[DFT-PBEsol] hexagonal YH3O3 (P6_3), substitutional Ca impurity at the Y site (Ca(Y)), 1 out of 4 (remark: doubtful): net spin magnetisation per cell = 0.425 μB, max. atomic spin moment ms = 0.034 μB
[HSE06@PBE] tetragonal BaCdPF (100) (P4/nmm), film 8.6 angstroms in thickness: calculated bandgap energy = 1.82 eV
[PBE0@PBE] tetragonal lithium orthothiophosphate (I-42m): calculated bandgap energy = 4.76 eV
[revPBE] gallium antimonide, slab cut parallel to the (110) plane, ≈9-Å-thick layer: ionisation energy = 4.41 eV
[SevenNet-0 (machine-learned potential)] monoclinic Sc2InAl3Mg3O12 (Cm): isotropic aggregate VS = 4.072 km s⁻¹, elastic Debye temperature θD = 605.8 K
[hybrid DFT (HSE06)] tetragonal lanthanum vanadate: calculated largest Eg near the Fermi energy = 4.535 eV, calculated energy separation between the highest filled and lowest empty states = 4.535 eV; vs lab value: LaVO4 (P21/c): optical gap 3.4 eV (roughly, from a Tauc plot that assumes an indirect gap, at room temperature, by diffuse reflectance, on a polycrystal)
[DFT (r2SCAN)] Ba2YNbO6 (Fm-3m), (110) surface, 6.0 Å film: electron affinity = 2.45 eV
[DFT (LDA)] monoclinic Sn2Sb2Se5 (010) (Cm), film 5.9 angstroms in thickness (remark: doubtful: it includes the strain energy of another functional's geometry): E_surf = 0.19 J m-2
[HSE06@PBE] tetragonal rutile stannic oxide (100), film 7.2 angstroms in thickness: electron affinity = 6.21 eV; vs lab value: SnO2 (P42/mnm): electron affinity 4.8 eV
[revPBE] beta-silicon carbide (110), 4.6 Å thick hydrogen-passivated film: calculated Eg^dir = 3.016 eV; vs lab value: bulk SiC (3C, F-43m): smallest direct gap 6.0 eV (298 K)
[DFT-PBE] tetragonal In4AsP2N (P-42m) (remark: doubtful): density of states N(E) averaged over approximately EF ± 0.4 eV = 0.075 states/eV per atom
[PBE+D2] rhombohedral scandium(III) chloride (R-3), substitutional Zr impurity at the Sc site (Zr(Sc)), with 25% zirconium: net spin magnetisation per cell = 1 μB, max. atomic spin moment ms = 0.361 μB
[SCAN] TaNb3 (Fm-3m), Zr substituting for Ta, 1 in 8: density of states N(E) averaged over approximately EF ± 0.4 eV = 1.355 states/eV per atom
[DFT (LDA)] tetragonal ordered InAs0.5P0.5 (P-4m2): calculated bandgap energy = 0.00 eV
[DFT (r2SCAN)] monoclinic Ir3Rh (010) (C2/m), film 5.4 angstroms in thickness: density of states N(E) averaged over approximately EF ± 0.2 eV = 1.794 states/eV per atom
[PET-MAD-S 1.6 (machine-learned potential)] MgZnSe2 (P3m1): atomic volume = 24.5 Å³ per atom
[DFT-PBE] Ta, (001) film, about 13 Å thick, with In for the outermost Ta: density of states N(E) averaged over approximately EF ± 0.2 eV = 0.739 states/eV per atom
[DFT-PBEsol] rhombohedral Li3Ga2 (0001) (R-3m), film 13.8 angstroms in thickness: workfunction = 4.35 eV
[DFT-PBEsol] monoclinic GeSi2N4 (010) (P2_1/m), film 5.9 angstroms in thickness: electron affinity = 4.55 eV
[DFT-PBEsol] tetragonal Pb2ZrGeO6 (I4mm): cell parameter a = 5.628 Å, cell parameter along the c axis = 7.975 Å
[PET-OMat-S (machine-learned potential)] monoclinic AgPS3 (C2/m): ΔEf = -0.18 eV per atom
[SevenNet-0+D3(BJ) (machine-learned potential)] monoclinic ordered Hf0.75Ti0.25S2 (P2/m) (remark: without LO-TO splitting): highest Γ-point phonon frequency = 341 cm⁻¹
[HSE06@PBE] trigonal ordered WSe1.5Te0.5 (P-3m1): calculated largest Eg near the Fermi energy = 1.091 eV, calculated energy separation between the highest filled and lowest empty states = 1.091 eV
[DFT-PBEsol] trigonal Sn2SiGe3 (11-20) (P3m1), 6.3 Å thick hydrogen-passivated film: electron affinity = 3.49 eV